Computed values

Si₂GeSn (R3m) / DFT-HSE06 / theoretical band gap 0.5 eV
tantalum niobium phosphide (TaNbP₄) (Cm), (010) face, film 9.7 angstroms in thickness / DFT-HSE06 / theoretical band gap 0.0 eV
rhombohedral indium(II) selenide, 2D sheet, 3 monolayers / HSE06@PBE / theoretical band gap 1.4 eV [observed: InSe (gamma, layered, R3m): optical gap = 1.55 eV (few layers, 4 layers, 300 K, photoluminescence)]
thallium tantalum sulfide (TlTaS₃) (Pnma) / DFT-PBE / theoretical band gap 0.6 eV [observed: optical gap = 0.78 eV (at an unstated temperature)]